First-principles data

When rhombohedral Y₅AsTe₄ (R3̄m, #166) is calculated with r²SCAN+rVV10, the formation energy from the elements is -1.63 eV per atom. We ran r²SCANh on triclinic SiAsS (P1̄, #2) and found that its V/N is 24.7 Å^3/atom. We ran r²SCAN with independent particles and HSE06's gap, where absorption reaches 1 per μm on PbSi23Se48 (C2) (gap: HSE06, wavelength: 589, thickness: 500) (remark: by direct transitions alone, 0.24 eV above the indirect gap) and found that its photon energy at α = 1 × 10⁴ cm⁻¹ is 1.76 eV. We ran r²SCAN on TiRh3Zn2 (Cmmm) and found that its average energy of a set of vacancies is 1.87 eV. When monoclinic Ra₃La₄O₉ (Cc, #9) is calculated with r²SCAN, the V/N is 18.6 Å^3/atom. When orthorhombic Sr₃TeO₄I₂ (Amm2, #38) is calculated with r²SCAN, the V/N is 23.3 Å^3/atom. We ran r²SCAN on the (111) surface of triclinic ScIn₂₈Ga₃O₄₈ (P1̄, #2) and found that its γ_surf is 1.03 J/m². When the V_C× defect in trigonal Hf₂NbC₃ (P3̄m1, #164) (C-rich growth conditions) is calculated with r²SCAN, the formation energy E_f is 0.82 eV. We ran r²SCAN on the (111̄) surface of monoclinic PbMg₁₆Cd₇Te₈Se₁₆ (Pm, #6) and found that its γ_surf is 0.36 J/m². We ran GGA-PBEsol on rhombohedral PdAu₆ (R3̄m, #166) and found that its V/N is 16.7 Å^3/atom. We ran GGA-PBEsol on the (112̄0) surface of LN-type zinc metastannate and found that its valence band maximum below the vacuum level is 7.01 eV. Experimentally, BaGa2SiSe6 (alloy, R3) has a band gap of 2.88 eV. We ran HSE06 with spin-orbit coupling on triclinic BaGa₂SiSe₆ (P1, #1) and found that its calculated bandgap energy is 3.07 eV.